Computed values

Within r2SCAN+rVV10, Mg(HSeO3)2·4H2O (space group C2/c, #15) is found to have a computed minimum direct band gap of 5.36 eV. Ba3W2O9 (space group R-3c) was studied in HSE06, where its computed minimum direct band gap equals 5.08 eV, its computed electronic band gap Eg with SOC included equals 4.98 eV and its computed lowest direct bandgap including spin-orbit interaction equals 5.03 eV. Within HSE06, Rb2LiIrH6 (space group P-3m1) is found to have a computed minimum direct band gap of 4.82 eV, a computed electronic band gap Eg with SOC included of 4.41 eV and a computed lowest direct bandgap including spin-orbit interaction of 4.52 eV. Within HSE06, Mg(BF4)2 (space group C2/m, #12) is found to have a computed minimum direct band gap of 10.78 eV and a computed electronic band gap Eg with SOC included of 10.78 eV. C14H15BrO3 (space group P21, #4) was studied in r2SCAN+rVV10, where its computed minimum direct band gap equals 3.08 eV. Rb3Sm2TbTe6 (space group C2/m, #12) was studied in r2SCAN+rVV10 (remark: 4f levels left out), where its computed minimum direct band gap equals 2.11 eV, its computed electronic band gap Eg with SOC included equals 1.24 eV and its computed lowest direct bandgap including spin-orbit interaction equals 2.00 eV. Within HSE06, K6LiFe24S26Cl (space group Pmm2, #25) is found to have a computed minimum direct band gap of 1.54 eV. Within HSE06, Ca2CdAsP (space group Cmc21, #36) is found to have a computed minimum direct band gap of 1.85 eV and a computed electronic band gap Eg with SOC included of 1.83 eV. Cu2V3(P5TeO20)(PO4) (space group P1, #1) was studied in r2SCAN+U, where its computed minimum direct band gap equals 0.13 eV and its computed electronic band gap Eg with SOC included equals 0.09 eV. Within HSE06, Co(IO3)2 (space group P21, #4) is found to have a computed minimum direct band gap of 3.69 eV and a computed electronic band gap Eg with SOC included of 3.67 eV. Experiment gives it a band gap of 3.7 eV (powder, optical absorption edge). KPaI6 (space group C2/m) was studied in HSE06, where its computed minimum direct band gap equals 2.48 eV, its computed electronic band gap Eg with SOC included equals 2.24 eV and its computed lowest direct bandgap including spin-orbit interaction equals 2.24 eV. SrCO3 (space group P21/m) was studied in HSE06, where its computed minimum direct band gap equals 6.68 eV and its computed electronic band gap Eg with SOC included equals 6.52 eV. β-Ni2As2O7 was studied in r2SCAN+U, where its computed minimum direct band gap equals 3.65 eV. Ba2YTaO6 (space group I4/m, #87) was studied in GW (G0W0 from r2SCAN), where its computed minimum direct band gap equals 5.64 eV, its VBM quasiparticle weight Z equals 0.76, its quasiparticle renormalization factor Z at the CBM equals 0.82, its computed electronic band gap Eg with SOC included equals 5.52 eV and its computed lowest direct bandgap including spin-orbit interaction equals 5.56 eV. As measured, Ba2YTaO6 (Fm-3m) has a band gap of 4.6 eV (powder, diffuse reflectance). Within r2SCAN+rVV10, Ga3AsTe3 (space group Pmn21, #31) is found to have a computed minimum direct band gap of 0.34 eV and a computed electronic band gap Eg with SOC included of 0.34 eV. Within r2SCAN+U+rVV10, FeP5O15 (space group P21/m, #11) is found to have a computed minimum direct band gap of 1.23 eV. NaAc2InS5 (space group Cmc21, #36) was studied in r2SCAN, where its computed minimum direct band gap equals 1.78 eV and its computed electronic band gap Eg with SOC included equals 1.76 eV. FrCr5Se8 (space group C2/m, #12) was studied in r2SCAN, where its computed minimum direct band gap equals 0.86 eV and its computed electronic band gap Eg with SOC included equals 0.42 eV. RbPu2Cl5 (space group I4/mcm, #140) was studied in HSE06, where its computed minimum direct band gap equals 1.05 eV. YF3 (space group P63/mmc, #194) was studied in HSE06, where its computed minimum direct band gap equals 9.90 eV and its computed electronic band gap Eg with SOC included equals 9.76 eV. Within HSE06, ZnTeO4 (space group Pbcn) is found to have a computed minimum direct band gap of 2.43 eV, a computed electronic band gap Eg with SOC included of 2.44 eV and a computed lowest direct bandgap including spin-orbit interaction of 2.44 eV. KCaAsI6 (space group P312, #149) was studied in r2SCAN+rVV10, where its computed minimum direct band gap equals 2.69 eV and its computed electronic band gap Eg with SOC included equals 2.43 eV. Within HSE06, C14H15NO2S2 (space group P21, #4) is found to have a computed minimum direct band gap of 4.59 eV and a computed electronic band gap Eg with SOC included of 4.57 eV. In2Te2S (space group I41md, #109) was studied in GW (G0W0 from r2SCAN), where its computed minimum direct band gap equals 2.30 eV, its VBM quasiparticle weight Z equals 0.76, its quasiparticle renormalization factor Z at the CBM equals 0.79, its computed electronic band gap Eg with SOC included equals 2.21 eV and its computed lowest direct bandgap including spin-orbit interaction equals 2.21 eV.